orthorhombic RbO (Immm, no. 71) was studied in PBEsol, where its volume per atom equals 21.7 Å3/atom. Within PBEsol, trigonal GaIn₂As₂Sb (P3m1, no. 156) is found to have a volume per atom of 28.3 Å3/atom. Within PBEsol, hexagonal HCdOCl (P6₃mc, no. 186) is found to have a volume per atom of 14.8 Å3/atom. When HCdOCl (P63mc) is measured, the volume is 14.87 Å³/atom (diffraction). Within PET-OMat-S (machine-learned potential), cubic GaLi₂Sb (Fm-3m, no. 225) is found to have a volume per atom of 19.3 Å3/atom. Within SevenNet-0 (machine-learned potential), trigonal ZnCdO₂ (P3m1, no. 156) is found to have a volume per atom of 14.6 Å3/atom. tetragonal NiCoSi₂Ge₂ (P4mm, no. 99) (superlattice period 1 + 1) was studied in PBE, where its volume per atom equals 14.2 Å3/atom. chalcopyrite zinc germanium phosphide (I-42d, no. 122) was studied in LDA, where its volume per atom equals 19.6 Å3/atom. In the lab, it shows a volume of 20.05 Å³/atom (diffraction). Ca2SrMgSi2 (Pmc21) (1 + 1 superlattice) was studied in PET-OMat-S+D3(BJ) (machine-learned potential), where its volume per atom equals 25.5 Å3/atom. Within PW91, ZrC (P63/mmc) is found to have a volume per atom of 13.0 Å3/atom. When ZrC (Fm-3m) is measured, the volume is 12.98 Å³/atom (298 K, diffraction). Within PET-OMat-S (machine-learned potential), trigonal CoMnAg₂O₄ (P-3m1, no. 164) (superlattice period 1 + 1) is found to have a volume per atom of 12.0 Å3/atom. Cd2AsH (P4/mmm) was studied in PBEsol, where its volume per atom equals 17.9 Å3/atom. Within PET-MAD-S 1.6 (machine-learned potential), orthorhombic AlGaIn₂As₂P₂ (Pmm2, no. 25) (superlattice period 3 + 3) is found to have a volume per atom of 24.2 Å3/atom.